Simulation summary

Ruddlesden–Popper Nb2SrLi2O7 (space group I4/mmm), +1.5% equibiaxial strain in (001); DFT-PBEsol; volume 11.8 Å³/atom [measured: unstrained Nb2SrLi2O7 (I4/mmm): volume 11.76 Å³/atom (diffraction)]
SnGe3Se4 (space group Pm), -3% biaxial strain in the (001) plane; rev-vdW-DF2; volume 23.4 Å³/atom
PtNiAl3 (space group P3m1), at 8 GPa; DFT (r2SCAN); volume 14.1 Å³/atom
Ag2NaPS4 (space group I-42m); MACE-MPA-0 (machine-learned potential); volume 22.9 Å³/atom